According to DFT (PBEsol), Rb2LiRhF6 [Fm-3m, cubic] has a mean atomic volume of 13.8 Å³/atom.
At the DFT-LDA level, Sb2Se2Te [R-3m] (-1% uniaxial strain along [0001]) shows a mean atomic volume of 27.0 Å³/atom. In the lab, unstrained Sb2Se2Te (R3m) shows a volume of 28.79 Å³/atom (diffraction).
According to HSE03, Nb3V2Zn [Cmmm] (remark: doubtful: it relaxed to a cell whose proportions differ from the given one's by over 8%) has a mean atomic volume of 15.9 Å³/atom.
At the r2SCAN+SOC level, InGa2AlN2As2 [Cm] shows a mean atomic volume of 17.1 Å³/atom.
At the SevenNet-l3i5 (machine-learned potential) level, Ti2FeIr2PdAl2 [P-4m2, tetragonal] ((001) biaxial strain, ε = -2%) shows a mean atomic volume of 14.2 Å³/atom.
According to DFT (r2SCAN), Zr2PtPdGa2 [P-6m2, hexagonal] has a mean atomic volume of 17.1 Å³/atom.
At the SCAN+rVV10 level, LaY2ZrO [P4/mmm, tetragonal] shows a mean atomic volume of 23.4 Å³/atom.
At the DFT (PBEsol) level, Mg2AlB6 [R-3m, rhombohedral] shows a mean atomic volume of 9.0 Å³/atom.
According to SCAN, CaLaAuGa [F-43m, cubic] has a mean atomic volume of 25.1 Å³/atom.
According to WC, InGaPBi [P3m1] has a mean atomic volume of 28.3 Å³/atom.
At the r2SCAN+D3(BJ) level, Zr4RhIn [P4/mmm, tetragonal] shows a mean atomic volume of 20.8 Å³/atom.
At the SG4 level, NiB4 [R-3m, rhombohedral] ((0001) biaxial strain, ε = +1%) shows a mean atomic volume of 7.3 Å³/atom.
At the DFT (PBEsol) level, NaICl2 [C2/c, monoclinic] shows a mean atomic volume of 30.0 Å³/atom.
According to DFT (r2SCAN), LaCu2Ge2 [I4/mmm, tetragonal] has a mean atomic volume of 18.1 Å³/atom.
At the DFT (PBEsol) level, RbVSe2 [I-4m2, tetragonal] shows a mean atomic volume of 27.4 Å³/atom.
At the DFT (r2SCAN) level, RbCs2P [Fm-3m, cubic] shows a mean atomic volume of 39.9 Å³/atom.
At the DFT-LDA level, LiNi3 [Pm-3m, cubic] (remark: doubtful) shows a mean atomic volume of 10.0 Å³/atom.
According to hybrid DFT (HSE06), V2Te [I4/mmm, tetragonal] has a mean atomic volume of 15.5 Å³/atom.
According to DFT (PBEsol), AgCu4Sn [F-43m, cubic] has a mean atomic volume of 13.9 Å³/atom.
At the DFT (r2SCAN) level, MgLi2SiTe4 [I-42m, tetragonal] (under uniaxial strain of +2% in the [100] direction) shows a mean atomic volume of 30.5 Å³/atom.
At the AM05 level, chalcopyrite MgSiP2 [I-42d, tetragonal] shows a mean atomic volume of 20.8 Å³/atom. Experimentally, MgSiP2 (I-42d) has a volume of 20.65 Å³/atom (diffraction).
According to DFT (PBEsol), TaVCu6Zn4 [I4/mmm, tetragonal] (under 5 GPa) has a mean atomic volume of 12.3 Å³/atom.
According to r2SCAN+D3(BJ), TiMo2Se6 [P3m1, trigonal] has a mean atomic volume of 20.9 Å³/atom.
At the DFT (r2SCAN) level, Cd5HgSe4Te2 [P3m1, trigonal] shows a mean atomic volume of 31.0 Å³/atom.
At the DFT (r2SCAN) level, Ru2TiAl3 [Amm2, orthorhombic] shows a mean atomic volume of 14.2 Å³/atom.
According to DFT (r2SCAN), TiAuIn [F-43m, cubic] ((001) biaxial strain, ε = +1%) has a mean atomic volume of 21.0 Å³/atom.
At the DFT (r2SCAN) level, SrMg2H6 [P4/mmm, tetragonal] (under 8 GPa) shows a mean atomic volume of 11.0 Å³/atom.
According to DFT (PBEsol), A15 Cr3Pt [Pm-3n] has a mean atomic volume of 12.3 Å³/atom. In the lab, it shows a volume of 13.08 Å³/atom (diffraction).
At the DFT (r2SCAN) level, BaSrCuAg [F-43m, cubic] shows a mean atomic volume of 30.3 Å³/atom.
At the MACE-MPA-0 (machine-learned potential) level, LaPd2Ga3 [P6/mmm, hexagonal] shows a mean atomic volume of 19.0 Å³/atom. In experiments on it, the volume is 18.29 Å³/atom (diffraction).
At the mBEEF level, Sr2RuH6 [Fm-3m, cubic] ((001) biaxial strain, ε = +1%) shows a mean atomic volume of 12.7 Å³/atom. When unstrained Sr2RuH6 (Fm-3m) is measured, the volume is 12.19 Å³/atom (diffraction).
According to SevenNet-l3i5 (machine-learned potential), BaPdGe3 [I4mm, tetragonal] (under uniaxial strain of -3% in the [110] direction) has a mean atomic volume of 22.4 Å³/atom.